Computed values

| crystal | symmetry | case | experiment | theory | remark | result |
|---|---|---|---|---|---|---|
| PbYb3O | Pm-3m, No. 221 | - | a = 4.859 Å (diffraction) | DFT (r2SCAN) | doubtful | lattice constant a 4.789 Å |
| Bi2PrO4I | P4/mmm, No. 123 | - | - | DFT (r2SCAN) | - | density of states within about 0.4 eV of the Fermi level 0.311 states/eV per atom; spin polarisation near the Fermi level 97.79 %; largest spin moment on one atom 1.828 μB |
| ordered SnS0.5Se1.5 | P3m1, No. 156 | neutral tin on the sulfur site (site 1 of 2), pure-element reservoirs, 36-atom supercell | - | DFT-LDA | doubtful: it includes the strain energy of another functional's geometry | formation energy 1.29 eV |
| Sc4Sb2PS | P2/m, No. 10 | neutral scandium-site vacancy (next to 2 P, 1 S and 3 Sb), 32 atoms/cell | - | r2SCAN+SOC | - | density of states within about 0.4 eV of the Fermi level 0.303 states/eV per atom |
| HfO2 | C2/m, No. 12 | (100) slab, thickness t = 7.7 Å | - | DFT (r2SCAN) | - | surface energy 1.23 J/m2 |
| Ti5Sb3 | I4/mcm | (101) surface, 4.8 Å film | - | PET-OMat-S (machine-learned potential) | - | surface energy 0.83 J/m2 |
| Al3TiAg3Co | P2, No. 3 | - | - | MACE-MPA-0 (machine-learned potential) | - | bulk modulus 109 GPa |
| GaSiGe2C3N | Pm, No. 6 | - | - | hybrid DFT (HSE06) | - | shear modulus (Hill average) 158.3 GPa; Young's modulus (Hill average) 377.4 GPa; energy of mixing from GaSi3C3N and GaGe3C3N in the Pm structure 18.74 meV/atom; Poisson's ratio (Hill average) 0.192; Vickers hardness (empirical estimate) 23.91 GPa; longitudinal speed of sound in a polycrystal 8.796 km/s |